First-principles data

Fr2Ga2Sb2O [C2/m] was studied in PET-MAD-S 1.6 (machine-learned potential), where its cell volume per atom equals 32 Å^3/atom. In₅ZnHf₂Li₄ [#139] was studied in hybrid DFT (HSE06), where its theoretical bandgap energy equals 0.0 eV. Within PET-MAD-S 1.6 (machine-learned potential), ZnO [#186] (+0.5% biaxial strain in the (11-20) plane) is found to have a lowest optical phonon frequency at Γ (imaginary shown as negative) of 30.04 1/cm. Within PET-OMat-S (machine-learned potential), RhPtW [#129] is found to have a Hill shear modulus of 98.47 GPa, a Hill-averaged Young's modulus of 260.4 GPa, a stiffness matrix element C11 of 437.8 GPa, a stiffness matrix element C12 of 113.9 GPa, a stiffness matrix element C13 of 184.9 GPa and a stiffness matrix element C33 of 353.0 GPa. CaMgSn [P4/nmm] was studied in PET-OMAD-S (machine-learned potential), where its cell volume per atom equals 27 Å^3/atom. Experiment gives CaMgSn (Pnma) a volume of 26.68 Å³/atom (diffraction). Ir2In3 [P-3m1] was studied in r2SCAN+SOC, where its theoretical bandgap energy equals 0.0 eV. SnMo₂TiS₈ [#10] was studied in PBEsol+DMFT, where its max. long-lived d moment (PM state) equals 0.825 μB, its largest unscreened (instantaneous) d-shell local moment equals 1.953 μB and its mass enhancement factor equals 1.608. ZnMg₃Cl₈ [#5] was studied in DFT (PBEsol), where its polycrystalline shear wave velocity equals 1.135 km s⁻¹ and its Debye temperature (elastic) equals 121.7 K. Within rVV10, PbSnGe₂Te₆ [#149] is found to have a cell volume per atom of 34 Å^3/atom. Within PET-MAD-S 1.6+D3(BJ) (machine-learned potential), GaInTe₃ [#36] (+4.5% uniaxial strain along [100]) is found to have an energy relative to the unstrained structure of 9.611 meV atom⁻¹ and a stress along the uniaxial loading direction (positive for tension) of 2.068 GPa. Within DFT (PBEsol), CdZnSrF₆ [#149] is found to have a lowest optical phonon frequency at Γ (imaginary shown as negative) of 62.18 1/cm, an orientationally averaged electronic relative permittivity ε_r,∞ of 2.350 and a long-wavelength refractive index n_∞ averaged over polarisation directions of 1.533. B₇P₂Bi₃Sb₂ [#160] was studied in PET-MAD-S 1.6 (machine-learned potential), where its cell volume per atom equals 17 Å^3/atom. In₄NSbPAs [#8] (+1.5% uniaxial strain along [010], other dimensions held) was studied in DFT (PBEsol) (remark: without LO-TO splitting), where its highest optical phonon frequency at Γ equals 484 1/cm. CuCdCsSe₂ [#67] was studied in DD-RSH-CAM, where its theoretical bandgap energy equals 3.5 eV. In₂PAs [#166] was studied in DFT (PBEsol), where its Hill shear modulus equals 27.95 GPa, its Hill-averaged Young's modulus equals 71.68 GPa, its stiffness matrix element C11 equals 94.80 GPa, its stiffness matrix element C12 equals 35.42 GPa, its stiffness matrix element C13 equals 27.12 GPa and its stiffness matrix element C33 equals 126.2 GPa. RuPtAgAl3 [Amm2] was studied in r2SCAN+SOC, where its cell volume per atom equals 15 Å^3/atom. Ga₃NAs₂ [#156] (+2.4% biaxial strain in the (10-10) plane, other dimensions held) was studied in rSCAN, where its density of states N(E) averaged over approximately E_F ± 0.2 eV equals 0.087 states/eV per atom. CaZr2Ir2 [I4/mmm] (-3% biaxial strain in the (001) plane) was studied in hybrid DFT (HSE06), where its lowest optical phonon frequency at Γ (imaginary shown as negative) equals 102.9 1/cm. Within hybrid DFT (HSE06), PtRh₂W₃ [#156] is found to have a density of states N(E) averaged over approximately E_F ± 0.2 eV of 0.711 states/eV per atom. IrW [#65] was studied in rev-vdW-DF2, where its density of states N(E) averaged over approximately E_F ± 0.2 eV equals 0.716 states/eV per atom and its average electron speed at the Fermi level equals 4.140 10⁵ m/s. Ta₃P₅ [#63] (+1.5% biaxial strain in the (010) plane) was studied in DFT (r2SCAN), where its unit-cell edge length a equals 4.999 angstrom, its unit-cell parameter b equals 11.30 angstrom, its cell parameter along the c axis equals 10.94 angstrom, its ρ equals 7.501 g/cm3, its ⟨d_NN⟩ equals 2.433 angstrom and its shortest Ta–X distance (X in the first shell) equals 2.495 angstrom. Within DFT (r2SCAN), KI₂ [#166] is found to have a cell volume per atom of 57 Å^3/atom. Within DFT (LDA), Hf₃SeS₂ [#63] is found to have a density of states N(E) averaged over approximately E_F ± 0.4 eV of 0.331 states/eV per atom. Within hybrid DFT (HSE06), In3NPAs [P3m1] (remark: doubtful: it includes the strain energy of another functional's geometry) is found to have an E_form of 0.0 eV per atom.